When D019 Fe3Ga (P63/mmc) (-1.6% biaxial strain in the (10-10) plane) is calculated with PET-OMat-S (machine-learned potential), the volume is 11.9 Å^3/atom. In the lab, unstrained Fe3Ga (Pm-3m) shows a volume of 12.45 Å³/atom (diffraction).
When tetragonal Sr₂IBr₃ (No. 115) is calculated with HSE06, the calculated minimum vertical band gap is 4.888 eV and the hole effective mass (harmonic mean over directions) is 0.778 m0.
When orthorhombic GaCd₂AgSe₄ (No. 31) (lattice parameters set to AgCd₂GaS₄ values) is calculated with r2SCAN, the average nearest-neighbor distance ⟨dNN⟩ is 2.414 Å and the Se-site bond length averaged over the 4 nearest neighbours is 2.505 Å.
When tetragonal BeGeN₂ (No. 122) is calculated with PBEsol, the calculated VBM–CBM gap is 3.12 eV. As measured, BeGeN2 (Pmc21) has a band gap of 4.9 eV (powder, diffuse reflectance).
We ran PET-MAD-S 1.6 (machine-learned potential) on tetragonal KFr₂AsH₂F₄ (No. 139) and found that its bulk modulus B is 28 GPa.
When LaPdSi (I41md) (+0.75% uniaxial strain along [110]) is calculated with PET-OMat-S (machine-learned potential), the volume is 22.6 Å^3/atom.
We ran PET-OMAD-S (machine-learned potential) on RbLiMgSe2 (I-4m2) and found that its bulk modulus B is 24 GPa.
When tetragonal PtNb₂Ti (No. 131) is calculated with r2SCAN, the cell parameter a is 5.130 Å, the length of lattice vector c is 5.121 Å, the density is 10.56 g/cm^3 and the average nearest-neighbor distance ⟨dNN⟩ is 2.635 Å.
We ran HSE06 on tetragonal platinum(II) sulfide (PtS) (No. 131) (sheared by +0.75% between the [001] and [100] axes) and found that its calculated VBM–CBM gap is 1.64 eV. In experiments on unstrained PtS (P42/mmc), the band gap is 1.4 eV (powder, diffuse reflectance).
We ran vdW-DF3-opt1 on orthorhombic lithium tetraselenophosphate (Li₃PSe₄) (No. 31) and found that its hole effective mass (harmonic mean over directions) is 1.141 m0.
When MgTiIrGa (F-43m) is calculated with LDA, the minimum optical phonon frequency ω_min at the Γ point (imaginary modes negative) is 160.5 1/cm.
We ran MACE-MPA-0 (machine-learned potential) on tetragonal CuRbCs₄O₂Te (No. 123) and found that its C44 is 7.24 GPa, its Voigt-Reuss-Hill Poisson ratio ν_VRH is 0.309, its longitudinal wave velocity of the polycrystalline aggregate is 2.792 km/s, its polycrystalline transverse sound velocity is 1.468 km/s and its Debye temperature (elastic) is 145.9 K.
When NaLaHf2O6 (R3) is calculated with HSE12s, the calculated minimum vertical band gap is 6.152 eV, the Voigt–Reuss–Hill shear modulus is 79.38 GPa, the Hill-averaged Young's modulus is 203.5 GPa, the C11 is 302.8 GPa, the C12 is 122.3 GPa and the C13 is 95.04 GPa.
When Heusler SnPd₂Hf (biaxially strained by +1.6% in the (001) plane) is calculated with r2SCAN, the minimum optical phonon frequency ω_min at the Γ point (imaginary modes negative) is 89.71 1/cm.
We ran PET-OMat-S+D3(BJ) (machine-learned potential) on monoclinic InRbCs₂I₄ (No. 10) and found that its Voigt–Reuss–Hill shear modulus is 4.94 GPa, its Hill-averaged Young's modulus is 12.97 GPa, its Voigt-Reuss-Hill Poisson ratio ν_VRH is 0.313, its longitudinal wave velocity of the polycrystalline aggregate is 2.134 km/s, its polycrystalline transverse sound velocity is 1.113 km/s and its Debye temperature (elastic) is 100.2 K.
We ran r2SCAN on ScAlN2 (P3m1) (at 7.5 GPa) and found that its cell parameter a is 3.290 Å, its length of lattice vector c is 5.074 Å, its density is 3.490 g/cm^3, its average nearest-neighbor distance ⟨dNN⟩ is 1.916 Å, its shortest Al–neighbor distance in the first coordination shell is 1.854 Å and its maximum distance from Al to its first-shell neighbors is 1.955 Å.